DFT results

Task: estimate the DFT-HSE06 result for Ir substituting for Rh in RhSn2 in I4/mcm (1 in 8).
Answer: density of electronic states g(E) within roughly 0.4 eV on either side of the Fermi level 0.286 states/eV per atom

Task: estimate the HISS result for the rhombohedral BaThSb<sub>2</sub> (11-20) surface in R-3m (slab thickness = 9.2 Å).
Answer: calculated direct band gap 1.027 eV

Task: estimate the DFT-PBEsol result for a neutral Zn vacancy defect (site 6 of 8) in trigonal ordered ZnSe<sub>0.5</sub>Te<sub>0.5</sub> in P3m1 (48-atom cell, chemical potentials of the pure elements).
Answer: defect formation energy 1.8 eV

Q: What does DFT (LDA) give for a neutral Pd vacancy defect in a sheet of PdGeSe<sub>4</sub> (simulation box of 36 atoms)?
A: The calculated width of the largest electronic gap close to E<sub>F</sub> is 0.300 eV and the calculated occupied-unoccupied gap is 0.000 eV.

Task: estimate the N12 result for the (001) surface of HoCoGe2 in Cmcm (4.1 Å film).
Answer: density of electronic states g(E) within roughly 0.2 eV on either side of the Fermi level 1.481 states/eV per atom, spin polarization near E<sub>F</sub> -47.31 % and largest local spin magnetic moment μ<sub>spin</sub> 3.291 μ_B

Task: estimate the DFT-HSE06 result for a neutral Sb vacancy defect (site 2 of 2) in rhombohedral Ga<sub>3</sub>PSb<sub>2</sub> in R3 (simulation box of 24 atoms).
Answer: calculated occupied-unoccupied gap 0.000 eV

Q: What does DFT-PBEsol give for a Be substitutional on Si in tetragonal Fe<sub>5</sub>B<sub>2</sub>Si in I4/mcm (on 1 of 4 sublattice sites) (remark: doubtful: it relaxed to a cell whose proportions differ from the given one's by over 8%)?
A: The density of electronic states g(E) within roughly 0.4 eV on either side of the Fermi level is 0.880 states/eV per atom, the spin polarization near E<sub>F</sub> is -39.94 %, the total magnetization of the cell is 32 μ_B and the largest local spin magnetic moment μ<sub>spin</sub> is 1.890 μ_B.

Task: estimate the DFT-r2SCAN result for an Ag substitutional on Sn in orthorhombic KSn<sub>2</sub>I<sub>5</sub> in Fmmm (on 1 of 8 sublattice sites).
Answer: substitution energy 1.4 eV

Q: What does MACE-MPA-0 (machine-learned potential) give for monoclinic BaCaPdO<sub>3</sub> in C2/c?
A: The E<sub>f</sub> is -2.1 eV atom⁻¹.

Task: estimate the r2SCAN+rVV10 result for CoPt2 in I4/mmm (remark: doubtful: it includes the strain energy of another functional's geometry).
Answer: E<sub>f</sub> -0.2 eV atom⁻¹

Task: estimate the DFT-PBEsol result for Nb4Rh in R-3m.
Answer: density of electronic states g(E) within roughly 0.4 eV on either side of the Fermi level 0.903 states/eV per atom

Experiment gives NbPdSi (Pnma) a = 6.43, b = 3.767, c = 7.444 Å (Guinier powder X-ray diffraction, on the paper's own axes).
Task: estimate the DFT-r2SCAN result for orthorhombic NbPdSi in Pnma.
Answer: a 6.458 Å, lattice parameter b 3.755 Å and unit-cell parameter c 7.451 Å

Task: estimate the HSEsol result for orthorhombic Rb<sub>2</sub>AgTaS<sub>4</sub> in Fddd.
Answer: calculated band gap 3.5 eV

Q: What does WC give for a Lu substitutional on Ca in rhombohedral calcium stannate in R-3 (on 1 of 8 sublattice sites) (remark: doubtful: it includes the strain energy of another functional's geometry)?
A: The substitution energy is -0.2 eV.

Task: estimate the HISS+SOC result for the cubic cesium hexafluorotitanate (110) surface in Fm-3m (slab thickness = 9.5 Å).
Answer: electron affinity (EA) 2.5 eV

Q: What does MACE-MPA-0 (machine-learned potential) give for the (010) surface of Y4Co4Ga in C2/m (6.0 Å film)?
A: The E<sub>surf</sub> is 1.3 J/m^2.

Task: estimate the r2SCAN+rVV10 result for the (100) surface of SrCoRuGe2 in I-4m2 (8.2 Å film).
Answer: electron affinity (EA) 4.0 eV

Q: What does DFT-PBEsol give for a slab cut parallel to the (010) plane of WPt<sub>2</sub> (thickness ≈ 8 Å, Ir substituted for the outermost Pt)?
A: The calculated band gap is 0.0 eV.

Q: What does DFT-PBEsol give for a neutral As vacancy defect in hexagonal SrRh<sub>6</sub>SiAs<sub>3</sub> in P-6m2 (simulation box of 33 atoms)?
A: The density of electronic states g(E) within roughly 0.4 eV on either side of the Fermi level is 0.461 states/eV per atom.

Q: What does DFT-r2SCAN give for a neutral O vacancy defect (site 2 of 3) in monoclinic CaMoSiO<sub>5</sub> in C2/c (simulation box of 32 atoms)?
A: The total magnetization of the cell is 8 μ_B and the largest local spin magnetic moment μ<sub>spin</sub> is 1.001 μ_B.

Q: What does DFT-PBEsol give for YAgOSe in R-3m?
A: The lowest ω<sub>opt</sub>(Γ) (< 0 if imaginary) is 76.05 1/cm.

Q: What does MACE-MPA-0 (machine-learned potential) give for a neutral Ta vacancy defect in orthorhombic Bi<sub>3</sub>TaO<sub>7</sub> in C222<sub>1</sub> (44-atom cell, chemical potentials of the pure elements)?
A: The defect formation energy is 13.0 eV.

Q: What does HSE12s give for the tetragonal V<sub>5</sub>Cr<sub>4</sub>Zn (101) surface in P4/mmm (slab thickness = 11.4 Å)?
A: The E<sub>vac</sub> − E<sub>F</sub> is 3.7 eV.

Task: estimate the r2SCAN+SOC result for the orthorhombic SrAgAl<sub>2</sub>Si (010) surface in Imm2 (slab thickness = 8.8 Å).
Answer: density of electronic states g(E) within roughly 0.2 eV on either side of the Fermi level 0.308 states/eV per atom